First-principles data

## Ti₂RuSi₂ (Immm), +0.8% biaxial strain in the (001) plane
TM results
mean atomic volume: 14.7 Å³/atom

## SiH3Br (Cmc21), at 1 GPa
rVV10 results
mean atomic volume: 15.5 Å³/atom

## Cs₂LiScCl₆ (Fm3̄m), at 1 GPa
SCAN+rVV10 results
mean atomic volume: 25.4 Å³/atom
experimental value: Cs2LiScCl6 (R-3m) at ambient pressure: volume = 27.66 Å³/atom (diffraction)

## TlHSe (P1̄)
HSE06+D3(BJ) results
mean atomic volume: 23.9 Å³/atom

## ZnSe (P4₂/mnm)
DFT (r2SCAN) results
mean atomic volume: 23.9 Å³/atom
experimental value: ZnSe (F-43m): volume = 22.55 Å³/atom (diffraction)

## HfPtSi (F4̄3m)
SCAN+rVV10 results
mean atomic volume: 18.1 Å³/atom
experimental value: HfPtSi (Pnma): volume = 15.91 Å³/atom (diffraction)

## Nb6Mo4CoRu (I4/mmm)
HISS results
mean atomic volume: 16.1 Å³/atom

## N₂S₃O₂ (C2/c), at 6 GPa
r2SCAN+D3(BJ)-ATM results
mean atomic volume: 13.5 Å³/atom

## Zn₂Si₂PAs₃ (C2)
MACE-MPA-0+D3(BJ) (machine-learned potential) results
mean atomic volume: 20.8 Å³/atom

## Ca2SnSe3 (P-3m1)
optB88-vdW results
mean atomic volume: 27.3 Å³/atom

## VNbWC3 (I4mm), +1% uniaxial strain along [100]
r2SCAN+SOC results
mean atomic volume: 10.3 Å³/atom

## Ag₃AuSe₂ (R3̄c)
DFT (r2SCAN) results
mean atomic volume: 21.9 Å³/atom
experimental value: Ag3AuSe2 (I4132): volume = 20.52 Å³/atom (diffraction)